Calculated properties

Crystal; Space group; Case; Functional; Result; observed
MgZnO2; Pmm2, No. 25; zinc-site bismuth (BiZn) (site 1 of 3), 8.33% Bi; DFT (PBEsol); "a-axis lattice constant 3.052 Å; lattice parameter b 4.302 Å; length of lattice vector c 9.146 Å; average distance from the impurity site to the 6 nearest atoms 2.302 Å; change in average atomic volume 4.812 %"; -
InGa3Al4N8; Pm; -; DFT (PBEsol); "a-axis lattice constant 5.526 Å; lattice parameter b 3.186 Å; length of lattice vector c 10.34 Å"; -
TaBi; I41md, No. 109; -; DFT (PBE); "a-axis lattice constant 3.839 Å; length of lattice vector c 12.59 Å; density 13.96 g/cm³; mean nearest-neighbor separation 2.880 Å; average bond length from Ta to its 6 closest atoms 2.889 Å"; -
Ti5NbRu6; I4/mmm, No. 139; -; DFT (r2SCAN); "a-axis lattice constant 4.364 Å; length of lattice vector c 18.51 Å"; -
shandite-type Ni3Pb2Se2; R-3m; Ga substituting for Pb (8-fold site), 12.5% Ga; DFT (PBEsol); "a-axis lattice constant 5.488 Å; length of lattice vector c 14.38 Å; average distance from the impurity site to the 8 nearest atoms 2.721 Å; change in average atomic volume -1.969 %"; -
Hf2SnS3Se3; -; selenium-site tellurium (TeSe) (site 3 of 3) in a sheet, 1 in 9; DFT (PBE); "a-axis lattice constant 3.748 Å; lattice parameter b 19.50 Å; z_max − z_min of the atomic positions 3.553 Å; average distance from the impurity site to the 3 nearest atoms 2.921 Å; relative variation of the area per atom 0.704 %"; -
InAlP2; P-4m2; Cd substituting for Al, 1 in 8; DFT (PBEsol); "a-axis lattice constant 4.023 Å; length of lattice vector c 5.688 Å; average distance from the impurity site to the 4 nearest atoms 2.528 Å; change in average atomic volume 1.161 %"; -
CaFe2PAs; I4mm; -; DFT (PBE); "a-axis lattice constant 3.898 Å; length of lattice vector c 10.23 Å; density 5.506 g/cm³; mean nearest-neighbor separation 2.397 Å; shortest interatomic distance 2.192 Å"; -
HfTiAg; I4mm, No. 107; -; DFT (PBEsol); "a-axis lattice constant 3.070 Å; length of lattice vector c 11.58 Å; density 10.17 g/cm³; mean nearest-neighbor separation 2.846 Å; shortest interatomic distance 2.822 Å"; -
stannite Cu2HgGeS4; -; -; DFT (PBEsol); "a-axis lattice constant 5.466 Å; length of lattice vector c 10.45 Å"; a = 5.49, c = 10.55 Å (stannite, 300 K)
monoclinic rubidium tantalate; -; -; DFT (PBEsol); "a-axis lattice constant 9.609 Å; lattice parameter b 8.515 Å; length of lattice vector c 8.121 Å; density 6.311 g/cm³; mean nearest-neighbor separation 2.086 Å; conventional unit cell angle β 95.09 degrees"; a = 9.589, b = 8.505, c = 8.135 Å (X-ray diffraction, on the paper's own axes)
Hf3ZrC3N; R3m; P substituting for C (site 3 of 3), 1 in 12; DFT (PBEsol); "a-axis lattice constant 3.282 Å; length of lattice vector c 32.05 Å; average distance from the impurity site to the 6 nearest atoms 2.434 Å; change in average atomic volume 2.587 %"; -